{"compound": "rhombohedral AgCo4NiGa2", "space_group": "R-3m", "method": "SevenNet-l3i5 (machine-learned potential)", "lowest zone-center optical phonon frequency (negative if imaginary) [cm^-1]": 67.67}
{"compound": "triclinic C6H5BrN2", "space_group": "P-1", "system": "at 1 GPa", "method": "HSE06+D3", "remark": "doubtful", "effective mass of electrons [m0]": 5.30}
{"compound": "orthorhombic Ru6Al5Si", "space_group": "Cmmm", "method": "mBEEF", "remark": "doubtful: it includes the strain energy of another functional's geometry", "enthalpy of formation [eV per atom]": -0.83}
{"compound": "tetragonal LaZrPd6", "space_group": "P4/mmm", "method": "MACE-MPA-0 (machine-learned potential)", "remark": "without LO-TO splitting", "highest phonon wavenumber at q = 0 (without LO–TO splitting) [cm^-1]": 195}
{"compound": "rhombohedral MgHg5Se6", "space_group": "R3", "method": "MACE-MPA-0 (machine-learned potential)", "enthalpy of formation [eV per atom]": -0.38}
{"compound": "CdSn5Te6", "space_group": "C2/m", "method": "SCAN", "remark": "doubtful: it includes the strain energy of another functional's geometry", "enthalpy of formation [eV per atom]": -0.23}
{"compound": "Pd3Co", "space_group": "P63/mmc", "system": "-0.75% biaxial strain in the (0001) plane", "method": "MEAM (force field)", "elastic strain energy [meV per atom]": 2.340, "mean in-plane stress σ_∥ (positive = tensile) [GPa]": -3.766}
{"compound": "rhombohedral Hg7Se6Te", "space_group": "R3m", "method": "SevenNet-l3i5 (machine-learned potential)", "lowest zone-center optical phonon frequency (negative if imaginary) [cm^-1]": 12.79}
{"compound": "tetragonal ScZnBi", "space_group": "I4/mmm", "method": "GGA-PBEsol", "volume per atom [Å^3/atom]": 22.4}
{"compound": "trigonal CaSnTeO6", "space_group": "P312", "system": "+3% uniaxial strain along [1-100], other dimensions held", "method": "HSE", "mean NN distance [Å]": 2.002, "d_min(Ca–first shell) [Å]": 2.428, "d_max from Ca to its first coordination shell [Å]": 2.477}
{"compound": "rhombohedral Mg2CoZn3", "space_group": "R-3m", "method": "HSE", "lowest zone-center optical phonon frequency (negative if imaginary) [cm^-1]": 91.59}
{"compound": "monoclinic ordered ZnSe0.25Te0.5S0.25", "space_group": "Cm", "system": "+1.6% uniaxial strain along [001], other dimensions held", "method": "r²SCAN", "theoretical min. direct gap [eV]": 1.321}
{"compound": "FeCo3Ni3", "space_group": "Cm", "method": "GGA-PBEsol", "volume per atom [Å^3/atom]": 10.5}
{"compound": "tetragonal UIr2Si2", "space_group": "I4/mmm", "method": "GGA-PBEsol", "unit-cell edge length a [Å]": 3.991, "unit cell dimension c [Å]": 9.997, "crystallographic density D_x [g/cm^3]": 14.16, "mean NN distance [Å]": 2.501}
{"compound": "tetragonal MgIrAgIn", "space_group": "P-42m", "method": "MACE-MPA-0 (machine-learned potential)", "K_0 [GPa]": 110}
{"compound": "Fe7Co", "space_group": "Fm-3m", "method": "PBEsol+DMFT", "long-time d-shell moment in the paramagnet (maximum over sites) [μB]": 1.644, "max. instantaneous d moment [μB]": 2.342, "quasiparticle mass enhancement factor m*/m_b": 3.754}
{"compound": "tetragonal Y2BiC2", "space_group": "I4/mmm", "method": "WC", "enthalpy of formation [eV per atom]": 0.22}
{"compound": "Fe3Pt2PdNi6", "space_group": "Pmm2", "method": "r²SCAN-L", "magnetic moment per atom [μB per atom]": 1.19}
{"compound": "imiterite Ag2HgS2", "method": "HSE", "theoretical bandgap [eV]": 1.47}
{"compound": "orthorhombic AlBiTe", "space_group": "Pnma", "method": "WC", "theoretical min. direct gap [eV]": 1.056}
{"compound": "orthorhombic lithium orthotantalate", "space_group": "Pmn2_1", "method": "PET-MAD-S 1.6 (machine-learned potential)", "volume per atom [Å^3/atom]": 11.2, "experiment": "Li3TaO4 (C2/c): volume 9.39 Å³/atom (diffraction)"}
{"compound": "tetragonal ordered Ta0.5Nb0.5", "space_group": "I4_1/amd", "method": "WC", "DOS near E_F (about ±0.4 eV) [states/eV per atom]": 1.401}
{"compound": "tetragonal W2SO5", "space_group": "P4mm", "system": "+1.2% shear strain between [001] and [110]", "method": "PET-OMat-S (machine-learned potential)", "elastic strain energy [meV per atom]": 0.067, "τ_shear [GPa]": 0.096}
{"compound": "monoclinic Co2Pt2Cu3", "space_group": "C2/m", "system": "+0.75% biaxial strain in the (001) plane", "method": "GGA-PBEsol", "d_max from Cu to its first coordination shell [Å]": 2.732, "strain perpendicular to the (001) plane [%]": -0.695}